WSnS4 in Pmma, +1% axial strain in the [010] direction / PBE+D3(BJ) / longest center-to-vertex distance in the S coordination polyhedron: 2.435 angstrom / mean transverse normal strain: -0.816 %
orthorhombic ZnGeN2 in Pna21 / PBEsol / electron band mass: 0.18 m0
Cs2TaNbO6 in Fm-3m / PBEsol / ρ: 7.667 g/cm^3 / average distance from each atom to its closest neighbor: 2.219 angstrom / cell length a: 8.197 angstrom / mean Cs-site bond distance (CN = 12): 2.898 angstrom
InGaAl2Se6 in P-3m1 / LDA / formation enthalpy: -0.58 eV/atom
TaVS5 in Pmm2, pressure: 9 GPa / r²SCAN / magnetization M: 0.02 μB per atom
TiSiO4 in C2, (001) biaxial strain, ε = +1% / PBE (remark: doubtful) / electron band mass: 6.83 m0
ZrSi3O8 in Fmm2, ε_biax = +3% in the (100) plane, all other strains zero / rigid-ion Morse (force field) / strain energy E_s: 24.88 meV per atom / mean in-plane stress σ_∥ (positive = tensile): 5.976 GPa
MgNiCl4, sheet / r2SCAN+rVV10 / magnetization M: 0.33 μB per atom
cubic BaTiO3, +1% axial strain in the [001] direction / PET-MAD-S 1.6+D3(BJ) (machine-learned potential) / volume: 12.7 A^3/atom [expt.: unstrained BaTiO3 (Pm-3m): volume 13.61 Å³/atom (diffraction)]
Cs4HFCl2 in Cmmm / SevenNet-0 (machine-learned potential) / formation enthalpy: -1.63 eV/atom
MnCo in Pm-3m, +1.5% biaxial strain in the (111) plane / SCAN / calculated band gap: 0.00 eV
ordered Zn0.5Hg0.5I2 in P-4m2, (001) biaxial strain, ε = -2.4% / PBE+D3(BJ) / volume: 37.0 A^3/atom